Simulation summary

* ordered Ge0.75Sn0.25C in Pm: DFT-r2SCAN mean density of states in a window of roughly ±0.2 eV centred on EF 0.229 states/eV per atom
* Sr6PtAg in Amm2: DFT-PBEsol ΔEf -0.31 eV per atom
* ordered HgS0.25Se0.5Te0.25 in Pmm2: r2SCAN+D3(BJ)-ATM average volume per atom 29.6 A^3/atom
* Mn2C in I4/mcm: DFT (LDA) mean density of states in a window of roughly ±0.2 eV centred on EF 1.266 states/eV per atom, spin polarisation of the electronic states near the Fermi level 3.00 %, maximum spin magnetic moment on a single atom 0.252 μ_B
* ZrRu2Si in Fm-3m: DFT (LDA) average volume per atom 14.2 A^3/atom
* ordered MgS0.5Te0.5 in P3m1: DFT-HSE06 computed bandgap 2.39 eV
* CaLaAgGa in F-43m: DFT-PBEsol elastic constant C44 33.17 GPa, Hill-averaged Poisson ratio 0.302, polycrystalline longitudinal sound velocity 3.789 km s⁻¹, vt (polycrystal) 2.017 km s⁻¹, Debye temperature (elastic) 229.2 K
* CuIn4Sb in C2/m, on the lattice of AgIn4Sb: DFT-PBEsol mean nearest-neighbour (NN) spacing 3.025 Å, mean Cu-site bond distance (CN = 12) 3.233 Å
* GaBNAs in P-6m2, pressurized to 1.5 GPa: HSE06+D3 computed direct band gap 0.505 eV
* RbC2N2Br in C2/m: GW (G0W0 from HSE06) computed direct band gap 8.769 eV
* vanadium disilicide in Fddd: DFT-r2SCAN mean density of states in a window of roughly ±0.2 eV centred on EF 0.423 states/eV per atom, direction-averaged Drude plasma frequency 3.162 eV, orientation-averaged ρλ product 17.52 10⁻¹⁶ Ω m², ΔE (vs. P6422 phase) 25.80 meV atom⁻¹; vs observed: VSi2 (P6222): plasma energy 2.75 eV (Drude fit to optical constants)
* MgV2S6 in C2/m: DFT-r2SCAN ΔEf -0.87 eV per atom
* Sc4Co in I4/m, ε_biax = -0.5% in the (100) plane: MS0 mean density of states in a window of roughly ±0.2 eV centred on EF 1.096 states/eV per atom
* TaNbWMo in I4/mmm: HSE12s mean density of states in a window of roughly ±0.4 eV centred on EF 0.653 states/eV per atom, highest Gamma-point phonon wavenumber of the calculated cell 256.8 cm^-1
* CaSiAs2 in I-42d: PBEsol0 computed bandgap 2.11 eV
* Al6PAs3Sb2 in P-4m2: DFT-PBEsol directionally averaged hole effective mass (harmonic mean) 0.229 m₀, Hill shear modulus 35.94 GPa, aggregate Young's modulus Y (VRH) 91.45 GPa, elastic constant C11 122.6 GPa, elastic constant C12 28.32 GPa
* ordered In0.25Ga0.75As0.75Sb0.25 in P3m1: DFT-PBEsol average volume per atom 25.5 A^3/atom
* RbBrF2 in R-3m: r2SCAN+D3(BJ) directionally averaged hole effective mass (harmonic mean) 2.764 m₀
* Ge2HfO4 in P42/mbc: r2SCAN+rVV10 average volume per atom 15.3 A^3/atom
* Zr6C5 in C2/m: r2SCAN+SOC mean density of states in a window of roughly ±0.4 eV centred on EF 0.250 states/eV per atom
* Cs2AgRhCl6 in P-3m1, +2% biaxial strain in the (10-10) plane: DD-RSH-CAM+SOC computed bandgap 5.31 eV
* L12 PdCu3 in Pm-3m: HSEsol lowest optical-branch frequency at the BZ center (negative for an imaginary mode) 149.9 cm^-1
* B4PAsSb2 in Amm2: vdW-DF3-opt2 (remark: without LO-TO splitting) highest-frequency Γ mode without LO–TO splitting 681 cm^-1
* Fe4As3PTe4 in P1: DFT-PBEsol average electron effective mass 0.95 m₀